beta-SnS (Cmcm) / r2SCAN+rVV10 / V/N: 23.9 Å³ per atom [experimental value: SnS (Pnma): volume 24.19 Å³/atom (diffraction)]
V2SiO5 (I41/amd, no. 141) / hybrid DFT (HSE06) / V/N: 11.2 Å³ per atom
Pb2HfTiO6 (I4mm) / DFT (r2SCAN) / V/N: 13.4 Å³ per atom
calcium ferrite-type NaTi2O4 / DFT (r2SCAN) / V/N: 10.4 Å³ per atom [experimental value: volume 10.51 Å³/atom (diffraction)]
V25O32 (P1) / r2SCAN+U / V/N: 10.4 Å³ per atom
CaB4O6F2 (P-1) / r2SCAN+rVV10 / V/N: 11.3 Å³ per atom
Fe2Ni (Cmcm, no. 63) / DFT (r2SCAN) / V/N: 11.6 Å³ per atom
Bi3In2Se7I (Pnma, no. 62) / r2SCAN+rVV10 / V/N: 28.9 Å³ per atom
YHf2N (Cmmm, no. 65) / DFT (r2SCAN) / V/N: 19.3 Å³ per atom
CaPd5 (P6/mmm, no. 191) / DFT (r2SCAN) / V/N: 17.9 Å³ per atom [experimental value: volume 16.15 Å³/atom (diffraction)]
NaAlS2 (I-42d, no. 122) / DFT (r2SCAN) / V/N: 22.5 Å³ per atom
BaGa4 (I4/mmm, no. 139) / DFT (r2SCAN) / V/N: 22.4 Å³ per atom [experimental value: volume 22.48 Å³/atom (diffraction)]
Sc2OSe2 (Pnma) / DFT (r2SCAN) / V/N: 18.7 Å³ per atom
LiBaPO4 (P63) / DFT (r2SCAN) / V/N: 14.1 Å³ per atom
SbTeSe (C2/m, no. 12) / r2SCAN+rVV10 / V/N: 30.5 Å³ per atom
YZrCo6B4 (Pmmm) / DFT (r2SCAN) / V/N: 10.5 Å³ per atom
Ba3VO6 (P-1, no. 2) / DFT (r2SCAN) / V/N: 17.0 Å³ per atom
Ba3SnRuO7 (Cmcm, no. 63) / DFT (r2SCAN) / V/N: 15.0 Å³ per atom
laihunite (Fe3Si2O8) / hybrid DFT (HSE06) / V/N: 11.0 Å³ per atom
Gd3TcO7 (Cmcm, no. 63) / DFT (r2SCAN) / V/N: 13.1 Å³ per atom
Gd4Te7 (P-4m2, no. 115) / DFT (r2SCAN) / V/N: 31.1 Å³ per atom
Zr3SiO8 (I-42m, no. 121) / DFT (r2SCAN) / V/N: 10.7 Å³ per atom
Th4Ni2C5 (Pmmm, no. 47) / DFT (r2SCAN) / V/N: 15.9 Å³ per atom
NiTiF6 (R-3, no. 148) / r2SCAN+U+rVV10 / V/N: 12.0 Å³ per atom